DFT results

cubic GaBi3 (Pm-3m) by BEEF-vdW -> mean atomic volume 30.8 Å³/atom
Cu2SnS3 (Imm2) by DFT-HSE06 -> mean atomic volume 20.3 Å³/atom [measured: Cu2SnS3 (Cc): volume 20.06 Å³/atom (293 K, diffraction)]
rhombohedral Rb2SrCr2O8 (R-3m) by DFT-r2SCAN -> mean atomic volume 15.9 Å³/atom
monoclinic VSnSSe3 (Pm) by rVV10 -> mean atomic volume 23.8 Å³/atom
hexagonal Zr3NiLi2Al3 (P-62m) by DFT-PBEsol -> mean atomic volume 16.6 Å³/atom
Ru5Ir4 (I4/mmm) by DFT-r2SCAN -> mean atomic volume 13.8 Å³/atom
Pd2B (Pnnm) by MACE-MPA-0 (machine-learned potential) -> mean atomic volume 13.1 Å³/atom [measured: volume 12.47 Å³/atom (diffraction)]
Ni2AgAl3 (P4/mmm) by DFT-PBEsol -> mean atomic volume 13.1 Å³/atom
monoclinic barium metatitanate (BaTiO3) (C2/m) by DFT-PBEsol -> mean atomic volume 16.1 Å³/atom [measured: BaTiO3 (R3m): volume 12.84 Å³/atom (diffraction)]
rhombohedral Pt4Cu (R-3m) by PET-OMat-S (machine-learned potential) -> mean atomic volume 14.9 Å³/atom
orthorhombic LiAlSi2O6 (C222) by DFT (LDA) -> mean atomic volume 13.0 Å³/atom [measured: LiAlSi2O6 (C2/c): volume 9.73 Å³/atom (293 K, diffraction)]
orthorhombic ordered Hf0.5Zr0.5WAg (Imma) by DFT-PBEsol -> mean atomic volume 17.6 Å³/atom